MACE-MPA-0 (machine-learned potential) predicts that TlAuNAs (R3m) (pressurized to 3 GPa) (remark: doubtful: it relaxed to a cell whose proportions differ from the given one's by over 8%) has a cell volume per atom of 20.4 A^3/atom.
PET-MAD-S 1.6 (machine-learned potential) predicts that Ag$_4$AsF (R$\bar{3}$m) has a cell volume per atom of 17.3 A^3/atom.
GGA-PBE predicts that cubic Laves phase YAl$_2$ (remark: without LO-TO splitting) has a highest Γ-point phonon frequency of 391 cm⁻¹.
GW (G0W0 from PBE) predicts that BiNbO$_4$ (Cmmm) has a calculated E$_g$ (direct) of 2.064 eV. Experimentally, BiNbO4 (P-1) has a band gap of 3.36 eV (powder, diffuse reflectance).
GGA-PBEsol predicts that a 2D slab of AlTaSe$_2$Te$_2$ (uniaxial Δa/a$_0$ = +3% at fixed transverse dimensions, with a the shortest lattice vector) has a calculated E$_{gap}$ of 0.00 eV.
HSE predicts that a sheet of SnCdSSe (remark: doubtful) has a calculated E$_{gap}$ of 0.86 eV.
GGA-PBE gives ordered Hf$_{0.5}$Ti$_{0.5}$Si$_{0.5}$Ge$_{0.5}$ (Pmmm) an electronic DOS in a window of about ±0.2 eV centered on the Fermi energy of 0.534 states/eV per atom and a Fermi velocity averaged over the Fermi surface of 3.829 10⁵ m/s.
r²SCAN predicts that Sc$_3$TiN$_4$ (Pm$\bar{3}$m) has a bulk elastic modulus of 232 GPa.
PET-OMat-S (machine-learned potential) gives TaWC (P3m1) an E$_f$ of -0.36 eV per atom.
GFN1-xTB (tight binding) predicts that InGa5As6 (P3m1) has a cell volume per atom of 24.2 A^3/atom.
LDA gives epsilon-FeSi (pressurized to 2 GPa) (remark: without LO-TO splitting) a highest Γ-point phonon frequency of 495 cm⁻¹. In the lab, FeSi (cubic B20, P213) at ambient pressure shows a highest zone-centre phonon of 436 cm⁻¹ (Raman scattering).
GGA-PBEsol predicts that Y$_2$GeO$_5$ (C2/c) (under biaxial strain of -2.4% in the (100) plane) has a largest Y–ligand distance in the first coordination shell of 2.486 Å and an ε$_⊥$ (normal to the (100) plane) of 1.392 %.
PET-OMat-S (machine-learned potential) predicts that ordered WSi$_{0.5}$Ge$_{1.5}$ (Amm2) has an E$_f$ of 0.00 eV per atom.
HSE06@PBE gives Sr$_2$PbSnF$_8$ (P4mm) (using the Ba$_2$PbSnF$_8$ cell parameters) a calculated E$_{gap}$ of 4.62 eV.
r²SCAN gives cubic ZrN a bulk elastic modulus of 264 GPa. Experiment gives ZrN (Fm-3m) a bulk modulus of 248 GPa.
PBE+D3(BJ) predicts that P$_2$TeO$_8$ (Pnnm) (initial symmetry Pnnm) has a unit-cell parameter a of 6.787 Å, a unit-cell parameter b of 7.656 Å, a c of 5.208 Å, a density of 3.897 g/cm³, an avg. NN distance r$_{NN}$ of 1.582 Å and a closest interatomic contact involving tellurium of 1.948 Å.
PET-MAD-S 1.6 (machine-learned potential) predicts that Ta$_3$W$_4$ (R3) has a lowest q = 0 optical phonon frequency ν$_{opt}$ (minus sign if imaginary) of 106.2 cm⁻¹.
GGA-PBEsol predicts that Ga2S2Te (I41md) has an electron effective mass m* of 0.37 m₀.
vdW-DF-cx predicts that RuNiGe$_2$ (Pmc2$_1$) has an electronic DOS in a window of about ±0.2 eV centered on the Fermi energy of 0.284 states/eV per atom.
r²SCAN gives WMo$_2$N$_3$ (Cm) a density of 11.51 g/cm³, an avg. NN distance r$_{NN}$ of 2.165 Å, a unit-cell parameter a of 12.46 Å, a unit-cell parameter b of 2.844 Å, a c of 7.557 Å and an interaxial angle β in the conventional cell of 115.8 degrees.
PET-OMat-S (machine-learned potential) gives NiAl$_2$ (C2/m) ((001) plane strained biaxially by -2.25%, remaining dimensions unchanged) an E(ε) − E(0) of 12.35 meV per atom and a mean biaxial stress (tension positive) of -6.953 GPa.
HSE predicts that Al4P2AsSb (Pmm2) (-3% biaxial strain in the (010) plane) has a calculated E$_{gap}$ of 0.71 eV.
GGA-PBEsol gives ScInAl2N4 (I-4) (-1% biaxial strain in the (001) plane) a low-frequency dielectric constant of 10.7.
PBE+D3(BJ) predicts that LaLuO3 (P3m1) (+1.6% uniaxial strain along [0001]) has a cell volume per atom of 14.7 A^3/atom.
PET-OMat-S (machine-learned potential) gives Ca$_2$TiMnO$_6$ (P4/mmm) (remark: not the ground state) a bulk elastic modulus of 156 GPa.
HSE06@PBE predicts that a sheet of Sb2S3 (+0.8% uniaxial strain along a shortest lattice vector) has a calculated E$_g$ (direct) of 1.462 eV.
PBEsol+D3 gives SiP$_2$O$_7$ (P6$_3$/m) a hole conductivity effective mass (directional harmonic mean) of 1.854 m₀.
HSE06@PBE predicts that ordered GaTe$_{0.25}$Se$_{0.5}$S$_{0.25}$ (P3m1) has a calculated E$_{gap}$ of 1.21 eV.
GGA-PBEsol predicts that Zn$_6$Te$_5$S (P31m) has an electron effective mass m* of 0.11 m₀.
HSE06@PBE predicts that ordered Ge$_{0.25}$Si$_{0.75}$C (P3m1) ((0001) plane strained biaxially by -1.5%, remaining dimensions unchanged) has a calculated E$_{gap}$ of 2.84 eV.
GGA-PBE gives VNi$_{15}$Al$_4$ (P4/mmm) a largest on-site spin moment of 0.270 Bohr magnetons.
CHGNet 0.3.0 (machine-learned potential) gives CdInTeSe (P4/mmm) (+3% uniaxial strain parallel to [110]) a cell volume per atom of 28.1 A^3/atom.